DFT results

According to HSE06+D3(BJ), 1T-hafnium ditelluride (space group P-3m1) (applied [11-20]–[0001] shear of +3.6%) has a theoretical band gap of 0.00 eV.
According to optB88-vdW, W5NbMo2 (space group Cmmm) (at the lattice parameters of Ta2NbW5) has a density of states within about 0.4 eV of the Fermi level of 0.502 states/eV per atom.
At the PET-MAD-S 1.6 (machine-learned potential) level, chalcopyrite silver gallium selenide shows a volume of 24.9 Å³ per atom. Experimentally, it has a volume of 24.42 Å³/atom (diffraction).
According to SevenNet-0 (machine-learned potential), PdSrPO6 (space group P312) has a shear modulus (Hill average) of 37.48 GPa, a Young's modulus (Hill average) of 99.94 GPa, an elastic constant C11 of 205.4 GPa, an elastic constant C12 of 127.0 GPa, an elastic constant C13 of 53.23 GPa and an elastic constant C33 of 108.3 GPa.
According to rev-vdW-DF2, ordered In0.5Ga0.5Cl3 (space group C2) (remark: without LO-TO splitting) has a highest zone-center phonon frequency of 288 cm⁻¹.
According to DFT-PBEsol, ZrTiNi2Si2 (space group P-4m2) (on the lattice of ZrTiPt2Si2) (remark: doubtful) has a mean electron effective mass of 0.81 electron masses.
At the N12 level, La2Rh4CoBi3 (space group P-4m2) (remark: doubtful) shows a spin polarisation near the Fermi level of -25.78 %.
According to hybrid DFT (HSE06), SrB2PbO6 (space group R-3) (+3% biaxial strain in the (0001) plane, other dimensions held) has a theoretical band gap of 3.33 eV.
According to r2SCAN+D3(BJ), C16H11IO (space group P1) (at a pressure of 1 GPa) has a longest distance from C to its first shell of neighbours of 1.498 Å and a change in volume of -8.465 %.
At the revTPSS level, LuLiCs2I6 (space group P4/mmm) (P4/mmm site ordering, fraction of unlike pairs = 33%) (remark: doubtful: it includes the strain energy of another functional's geometry) shows an energy relative to the Fm-3m order of 55.80 meV/atom.
According to DFT (r2SCAN), Ni5Ir (space group P-62m) (at a pressure of 8 GPa) has a theoretical band gap of 0.00 eV.
According to hybrid DFT (HSE06), 2H-barium nickelate (space group P63/mmc) has a lattice constant a of 5.644 Å, a lattice constant c of 4.778 Å, a density of 6.148 g/cm³, a mean distance to the nearest neighbour of 2.053 Å, a shortest distance from Ba to its first shell of neighbours of 2.829 Å and a longest distance from Ba to its first shell of neighbours of 3.012 Å. Experimentally, it has a = 5.635, c = 4.804 Å (hexagonal, powder X-ray diffraction).
According to hybrid DFT (HSE06), InMoMg2O6 (space group R3) has a formation energy of -2.18 eV per atom.
According to DFT (r2SCAN), ordered In0.75Ga0.25TaO4 (space group C2) (at the lattice parameters of In3GaV4O16) has a hole mass (harmonic mean over directions) of 2.378 m_e.
According to DFT (r2SCAN), Ga3Al5N7As (space group P3m1) has a reflectance at 589 nm of 8.188 %, a refractive index at 589 nm of 1.611, an extinction coefficient at 589 nm of 0.449, a refractive index at 193 nm of 2.368 and an extinction coefficient at 193 nm of 0.681.
According to r2SCAN+rVV10, Zr4PbC2Se (space group P-6m2) (on the lattice of Zr4SnC2Se) has a theoretical band gap of 0.00 eV.
According to hybrid DFT (HSE06), Al5Ag2Ti (space group I4/mmm) (at the lattice parameters of TiCo2Al5) has a theoretical band gap of 0.00 eV.
At the PET-OMat-S (machine-learned potential) level, GaPdCr6 (space group Pm-3) shows a formation energy of 0.10 eV per atom.
According to DFT (r2SCAN), ordered In0.8Ga0.2P (space group R-3m) (at the lattice parameters of In4GaAs5) has a mean distance to the nearest neighbour of 2.790 Å and a mean distance from the P site to its 6 nearest neighbours of 2.809 Å.
According to MACE-MPA-0 (machine-learned potential), NbCoCu4 (space group F-43m) has a volume of 12.7 Å³ per atom.
According to DFT-PBEsol, MnAl2Mg2S6 (space group C2/m) has a formation energy of -1.10 eV per atom.
According to DFT (LDA), CoRuMo (space group P63/mmc) has a density of states within about 0.2 eV of the Fermi level of 0.699 states/eV per atom.
At the rev-vdW-DF2 level, TaSeS (space group R-3m) shows a lattice constant a of 3.401 Å, a lattice constant c of 74.38 Å, a density of 7.807 g/cm³ and a mean distance to the nearest neighbour of 2.540 Å.
According to PET-OMAD-S+D3(BJ) (machine-learned potential), C54H58Sn2 (space group P-1) has a formation energy of -0.01 eV per atom.